zirconium diboride (space group P6/mmm), on the lattice of TaB2 / PBEsol (remark: without LO-TO splitting) / highest Γ-point phonon frequency: 863 cm-1
Sn2GeSi3N8 (space group Pm) / PET-OMAD-S (machine-learned potential) (remark: without LO-TO splitting) / highest Γ-point phonon frequency: 985 cm-1
InAlP2 (space group P3m1) / PBE (remark: without LO-TO splitting) / highest Γ-point phonon frequency: 422 cm-1
BaNCSCl (space group P21/m), -1.5% uniaxial strain along [010] / PBE (remark: without LO-TO splitting) / highest Γ-point phonon frequency: 2077 cm-1
NiAl2 (space group P-3m1), +0.5% biaxial strain in the (0001) plane / MEAM (force field) (remark: without LO-TO splitting) / highest Γ-point phonon frequency: 319 cm-1
BeCd2HgTe4 (space group Pm) / PET-MAD-S 1.6 (machine-learned potential) (remark: without LO-TO splitting) / highest Γ-point phonon frequency: 421 cm-1
ordered Hg0.5Zn0.5Te (space group R3m), +2.4% biaxial strain in the (0001) plane, other dimensions held / PET-MAD-S 1.6 (machine-learned potential) (remark: without LO-TO splitting) / highest Γ-point phonon frequency: 165 cm-1
calcium zirconate (space group I4/mcm) / rigid-ion Morse (force field) (remark: without LO-TO splitting) / highest Γ-point phonon frequency: 974 cm-1
Ti2GeO6 (space group C222) / MACE-MPA-0 (machine-learned potential) (remark: without LO-TO splitting) / highest Γ-point phonon frequency: 925 cm-1
AlBNAs (space group P-6m2) / PET-MAD-S 1.6+D3(BJ) (machine-learned potential) (remark: without LO-TO splitting) / highest Γ-point phonon frequency: 952 cm-1
AgBiF4 (space group Cmmm) / PET-MAD-S 1.6 (machine-learned potential) (remark: without LO-TO splitting) / highest Γ-point phonon frequency: 433 cm-1
zinc-blende ZnO, +1.8% shear strain between [001] and [110] / MACE-MPA-0 (machine-learned potential) (remark: without LO-TO splitting) / highest Γ-point phonon frequency: 357 cm-1 [observed: unstrained ZnO (P63mc): highest zone-centre phonon = 551.7 cm⁻¹ (single crystal, 10 K, inelastic neutron scattering)]